Computed values

| Crystal | Space group | Case | Functional | Remark | Result | observed |
|---|---|---|---|---|---|---|
| ordered Ge₀.₅Sn₀.₅O₂ | Cmmm | (0 1 0) slab, 13.3 Å film | DFT-r2SCAN | - | E_vac − E_VBM 7.75 eV | - |
| Cd5S2Se2Te | Imm2 | - | rev-vdW-DF2 | doubtful: the gap is so narrow that the bands may be inverted | electron effective mass 0.06 m_e | - |
| Y2ScInN4 | C2/m | (010) surface, 5.0 Å film | DFT-PBEsol | - | average nearest-neighbor distance 2.175 Å; film thickness (nucleus to nucleus) 3.340 Å; minimum distance between any two atoms 2.083 Å | - |
| β-Sn3N4 | P63/m | (0001) surface, 6.9 Å film | DFT-PBEsol | - | average nearest-neighbor distance 2.062 Å; film thickness (nucleus to nucleus) 7.352 Å; minimum distance between any two atoms 2.046 Å | - |
| lautite (CuAsS) | - | neutral As self-interstitial (Asᵢ), 24-atom cell, from the pure elements | DFT-r2SCAN | doubtful: it includes the strain energy of another functional's geometry | defect formation energy 2.90 eV | - |
| SnSi₅C₆ | P3m1 | Sb on the Si site (Sb_Si) (site 2 of 5), 1 in 20 | DFT-r2SCAN | doubtful | total magnetic moment per cell 0.250 μB; largest local magnetic moment (spin contribution) 0.010 μB | - |
| Ba₂SbVO₆ | P4/mmm | - | vdW-DF-cx | - | near-Fermi-level density of states (DOS, window half-width ≈ 0.4 eV) 0.296 states/eV per atom; spin polarization ratio near the Fermi energy 76.38 %; largest local magnetic moment (spin contribution) 1.250 μB | - |
| Ni2MgSn | Fm-3m | (110) surface, 6.5 Å film | DFT-PBE | - | near-Fermi-level density of states (DOS, window half-width ≈ 0.2 eV) 0.603 states/eV per atom | - |
| Hf2Ti3N5 | I4/mmm | - | LAK | - | near-Fermi-level density of states (DOS, window half-width ≈ 0.4 eV) 0.389 states/eV per atom | - |
| EuGe2-type SrGe₂ | - | neutral N interstitial (Nᵢ), 27-atom cell | DFT-PBE | - | max. displacement of host atoms 0.312 Å | - |
| TaW3Si8 | Fmmm | As substituting for Si (next to 5 Si, 1 Ta and 4 W), 1 in 16 | DFT-PBE | - | near-Fermi-level density of states (DOS, window half-width ≈ 0.4 eV) 0.220 states/eV per atom | - |
| ZrTi₂N₃ | P3̄m1 | - | DFT-PBE | - | near-Fermi-level density of states (DOS, window half-width ≈ 0.2 eV) 0.374 states/eV per atom | - |
| rhombohedral CrBr₃ | - | 2D form, 2 layers | vdW-DF2 | - | E_vac − E_VBM 6.59 eV | - |
| K₂NiAs₂ | C2/c | Pd on the Ni site (Pd_Ni), 1 in 6 | DFT-PBE | - | lattice constant a 6.617 Å; b lattice parameter 14.21 Å; c-axis lattice parameter 5.835 Å; ⟨dNN⟩ (dopant site, 4-fold coordination) 2.535 Å; relative variation of the volume per atom 1.278 % | - |
| Pb₂SnCd₂S₅ | R3m | (112̄0) slab, 6.0 Å film | MACE-MPA-0 (machine-learned potential) | - | surface energy γ 0.32 J m⁻² | - |
| ordered GaTe₀.₅Se₀.₅ | P3̄m1 | 2D form, 3 layers | PBE+D3(BJ) | - | calculated Eg 0.84 eV | GaTe0.5Se0.5 (alloy, monoclinic, C2/m): band gap 1.8 eV (nanostructure, photoluminescence) |
| 4H-Ge | - | P substitutional (P_Ge) (site 1 of 2), 12.5% P | DFT-PBE | - | lattice constant a 4.121 Å; c-axis lattice parameter 12.87 Å; ⟨dNN⟩ (dopant site, 4-fold coordination) 2.432 Å; relative variation of the volume per atom -1.277 % | - |
| m-ZrO₂ | - | neutral Zr vacancy (V_Zr), 24-atom cell, Zr-rich | PET-OMat-S+D3(BJ) (machine-learned potential) | - | defect formation energy 16.50 eV | - |
| ordered Sc₀.₇₅Al₀.₂₅N | R3̄m | - | DFT-HSE06 | - | calculated maximum gap around the Fermi energy 1.249 eV; calculated electronic gap between occupied and empty levels 1.249 eV | - |
| CeRuPO | P4/nmm | (1 0 0) slab, 7.9 Å film | CHGNet 0.3.0 (machine-learned potential) | - | surface energy γ 0.83 J m⁻² | - |
| GeSi₄C | P3m1 | (112̄0) slab, 5.4 Å film | MS2 | doubtful: it includes the strain energy of another functional's geometry | surface energy γ 0.97 J m⁻² | - |
| Ti₂CoAuGe₂ | Pmn2₁ | Ag on the Au site (Ag_Au), 1 in 4 | DFT-PBE | - | calculated electronic gap between occupied and empty levels 0.000 eV | - |
| PtS2 | P-3m1 | sheet, 4 layers | HSEsol | - | calculated Eg 0.86 eV | PtS2 (1T layered, P-3m1): band gap 1.03 eV (few layers, film, 3.8 nm, 77 K, STS) |
| ordered Ge₀.₅Si₀.₅O₂ | P4̄2₁m | (1 0 0) slab, 6.5 Å film | HSE06@PBE | - | electron affinity χ 5.15 eV | - |